Computed values

| Formula | Space group | System | Functional | Remark | Result | observed |
|---|---|---|---|---|---|---|
| AlInPSb | R3m, no. 160 | (11-20) surface plane, 8.5 Å slab | revTPSS | doubtful: it includes the strain energy of another functional's geometry | surface formation energy 0.53 J/m² | - |
| Th3Tl5 | Cmcm, no. 63 | Sn on the Tl site (Sn(Tl)) (site 2 of 3), 1 in every 20 substituted | MACE-MPA-0 (machine-learned potential) | - | substitution energy -0.68 eV | - |
| Hf3S3Se7Zr2 | P3m1, no. 156 | neutral Zr monovacancy (V(Zr)) (site 1 of 2), 45-atom simulation cell, with respect to the elemental phases | LDA | doubtful: it includes the strain energy of another functional's geometry | E_form 7.62 eV | - |
| Cu3Ni | Pm-3m, no. 221 | - | BLYP | doubtful | average band velocity magnitude at EF 5.131 10⁵ m/s | - |
| Heusler VMn2Al | Fm-3m | - | r2SCAN | doubtful | net magnetic moment μ 1.04 μB per atom | saturation moment per atom 0.4575 μB (polycrystal, 5 K, SQUID VSM magnetisation) |
| Na3LiBr2Cl2 | Cmm2 | - | AM05 | doubtful: it includes the strain energy of another functional's geometry | ΔH_mix relative to Na3LiBr4 (P-43m) and Na3LiCl4 (P-43m) 2.778 meV atom⁻¹ | - |
| SnPbSi4Ge6 | C222 | - | PBE | - | ΔHf 0.12 eV per atom | - |
| BrPZn2 | P3m1, no. 156 | - | LDA | - | volume 22.4 Å³/atom | - |